| compound | symmetry | system | measured | method | result |
|---|---|---|---|---|---|
| tetragonal CuIr2Ta | I4/mmm | +1.6% biaxial strain in the (001) plane | - | OFR2 | average DOS within approximately ±0.2 eV of the Fermi level 0.477 states/eV per atom; average Fermi velocity 5.477 10⁵ m/s; ΔE vs. the undeformed cell 4.492 meV atom⁻¹; mean in-plane stress (negative in compression) 3.291 GPa |
| Mg4HfSnO8 | F-43m | - | - | DD-r2SCANH | calculated bandgap 5.91 eV |
| rhombohedral perovskite lanthanum gallate | - | - | volume = 11.91 Å³/atom (diffraction) | PET-OMat-S (machine-learned potential) | volume 12.2 Å^3/atom |
| rhombohedral strontium plumbate | R-3 | - | SrPbO3 (Pnma): formation enthalpy = -949.4 kJ/mol (powder, 298.15 K, isoperibol solution calorimetry in 6M HCl) | DFT-HSE06 | heat of formation -1.70 eV/atom |
| orthorhombic TaY3O7 | C2221 | - | - | MACE-MPA-0 (machine-learned potential) | heat of formation -3.56 eV/atom |
| monoclinic PbSn3Ca2Te6 | C2 | - | - | DFT-HSE06 | volumetric mass density 5.922 g/cc; nearest-neighbor distance averaged over all atoms 3.180 Å; lattice parameter a 7.837 Å; lattice parameter b 13.63 Å; c-axis length 7.837 Å; conventional-cell β 109.3 deg |
| hexagonal CuLaO2 | P63/mmc | -0.5% biaxial strain in the (0001) plane | - | DFT-PBEsol | calculated bandgap 2.45 eV |
| monoclinic MoReTaP3 | Cm | - | - | PET-MAD-S 1.6 (machine-learned potential) | heat of formation -0.60 eV/atom |
| cubic Cd2Si | Fm-3m | - | - | HISS | Voigt-Reuss-Hill Poisson ratio ν_VRH 0.308; polycrystalline longitudinal sound velocity 3.996 km/s; transverse elastic wave velocity in the polycrystal 2.103 km/s; elastic-constant Debye temperature TD 250.0 K |
| PtPd2Li | P4/mmm | - | - | r2SCAN+rVV10 | average DOS within approximately ±0.2 eV of the Fermi level 0.757 states/eV per atom; average Fermi velocity 3.949 10⁵ m/s |
| 2H-ScCuO2 | P63/mmc | at 2.5 GPa | ScCuO2 (3-layer polytype, R-3m) at ambient pressure: optical gap = 3.88 eV (powder, UV-vis absorption spectra) | DFT-HSE06 | calculated minimum direct band gap 3.886 eV |
| Ti2TaVGe2 | P-4m2 | - | - | DFT (LDA) | heat of formation -0.58 eV/atom |